First-principles data

orthorhombic As₂Bi₂NaSc (No. 25)
functional: DFT (r2SCAN)
remark: doubtful
density of states at the Fermi level: 0.360 states/eV per atom

trigonal HfSeTe (No. 156), at p = 2 GPa
functional: DFT (r2SCAN)
density of states at the Fermi level: 0.176 states/eV per atom
mean Fermi speed: 3.952 10⁵ m/s

AgCuAl2 (P2/m), +2.4% biaxial strain in the (001) plane, other dimensions held
functional: DFT (r2SCAN)
density of states at the Fermi level: 0.288 states/eV per atom
mean Fermi speed: 9.278 10⁵ m/s
E_strain: 12.52 meV per atom
mean in-plane stress (negative in compression): 5.220 GPa

hexagonal ordered Sn₀.₅Ge₀.₅ (No. 194), at p = 4.5 GPa
functional: DFT (r2SCAN)
density of states at the Fermi level: 0.487 states/eV per atom

cubic Au₂Na (No. 227), (001) plane strained biaxially by -1.5%, remaining dimensions unchanged
functional: DFT (PBEsol)
density of states at the Fermi level: 0.232 states/eV per atom
mean in-plane stress (negative in compression): -2.965 GPa

NiAs-type CuSn
functional: DFT (r2SCAN)
density of states at the Fermi level: 0.311 states/eV per atom
mean Fermi speed: 12.10 10⁵ m/s

orthorhombic CoPd₅Sn₂ (No. 25), at p = 2.5 GPa
functional: DFT-LDA
density of states at the Fermi level: 0.769 states/eV per atom
electron spin polarization in an energy window around E_F: -49.65 %
largest atomic spin magnetic moment: 1.479 μ_B

hexagonal NbS₂Se₂Sn (No. 187), at p = 6 GPa
functional: DFT (PBE)
density of states at the Fermi level: 0.425 states/eV per atom

cubic NZr (No. 216)
functional: DFT (PBEsol)
density of states at the Fermi level: 0.353 states/eV per atom
mean Fermi speed: 6.625 10⁵ m/s
total energy with respect to the NaCl-type structure: 413.0 meV per atom

LuNbC2 (R-3m)
functional: DFT (PBE)
density of states at the Fermi level: 0.166 states/eV per atom
mean Fermi speed: 5.163 10⁵ m/s

hexagonal AsIZn₂ (No. 187)
functional: DFT (PBE)
density of states at the Fermi level: 0.201 states/eV per atom
mean Fermi speed: 5.382 10⁵ m/s

cubic Co (No. 225)
functional: DFT (r2SCAN)
density of states at the Fermi level: 0.621 states/eV per atom
mean Fermi speed: 5.579 10⁵ m/s
electron spin polarization in an energy window around E_F: -59.02 %
G_H: 106.2 GPa
E_Hill: 272.1 GPa
elastic stiffness c11: 280.8 GPa
experiment: Young's modulus = 199.7 GPa (β (fcc), 298 K), C11 = 225 GPa (298 K); Co (P63/mmc): shear modulus = 78 GPa

rutile MoO₂ (No. 136)
functional: optB86b-vdW
density of states at the Fermi level: 0.578 states/eV per atom
electron spin polarization in an energy window around E_F: 27.35 %
largest atomic spin magnetic moment: 1.690 μ_B

hexagonal MoNbS₂Se₂ (No. 187)
functional: PBE+D3(BJ)
density of states at the Fermi level: 0.502 states/eV per atom

cubic ordered Ta₀.₇₅Nb₀.₂₅C (No. 221)
functional: DFT-LDA
density of states at the Fermi level: 0.352 states/eV per atom

NiAs-type BiRh (No. 194)
functional: DFT (r2SCAN)
density of states at the Fermi level: 0.573 states/eV per atom
mean Fermi speed: 6.905 10⁵ m/s

monoclinic AgHgPd₂ (No. 12), biaxial ε_∥ = +2%, (010) plane
functional: DFT (PBE)
density of states at the Fermi level: 0.479 states/eV per atom
mean Fermi speed: 6.199 10⁵ m/s
E_strain: 7.487 meV per atom
mean in-plane stress (negative in compression): 3.332 GPa

orthorhombic ordered Zr₀.₅Ti₀.₅Cu (No. 51)
functional: DFT (PBEsol)
density of states at the Fermi level: 1.047 states/eV per atom

rhombohedral Al₂BiP (No. 166)
functional: LDA (VWN)+SOC
density of states at the Fermi level: 0.408 states/eV per atom
mean Fermi speed: 9.184 10⁵ m/s

tetragonal CdGeS₂ (No. 140), (001) plane strained biaxially by +3.6%, remaining dimensions unchanged
functional: rev-vdW-DF2
density of states at the Fermi level: 0.363 states/eV per atom
E_strain: 4.172 meV per atom
mean in-plane stress (negative in compression): 0.711 GPa

beta-MnO₂, biaxial ε_∥ = +2.4%, (001) plane
functional: DFT (PBEsol)
density of states at the Fermi level: 0.250 states/eV per atom
largest atomic spin magnetic moment: 2.146 μ_B
E_strain: 13.84 meV per atom
mean in-plane stress (negative in compression): 9.880 GPa
experiment: unstrained MnO2 (rutile, P42/mnm): ordered moment = 2.34 μB (for Mn, neutron scattering)

trigonal CSi₇ (No. 156), uniaxial strain ∥ [112̄0]: +1.6%, transverse dimensions constant
functional: GFN1-xTB (tight binding)
density of states at the Fermi level: 0.024 states/eV per atom
E_strain: 2.010 meV per atom
uniaxial stress σ (positive in tension): 2.321 GPa

Ti2O3 (R-3c), at 15 GPa
functional: PBE+rVV10L+U
density of states at the Fermi level: 0.113 states/eV per atom

fcc Al, biaxial ε_∥ = -1.2%, (110) plane
functional: DFT (PBE)
density of states at the Fermi level: 0.404 states/eV per atom
mean Fermi speed: 14.34 10⁵ m/s
E_strain: 0.713 meV per atom
mean in-plane stress (negative in compression): -1.067 GPa